Simulation summary

When TiAl2 (P4/mmm) is calculated with r²SCAN, the volume is 15.7 Å³ per atom. In the lab, TiAl2 (Cmmm) shows a volume of 16.09 Å³/atom (diffraction).
When CaPt2Si2 (I4/mmm) is calculated with r²SCAN, the volume is 17.4 Å³ per atom.
When PtI3Cl (Cc) is calculated with r²SCAN+rVV10, the volume is 32.4 Å³ per atom.
When CaMn(CO3)2 (R-3) is calculated with r²SCAN+U, the volume is 11.2 Å³ per atom.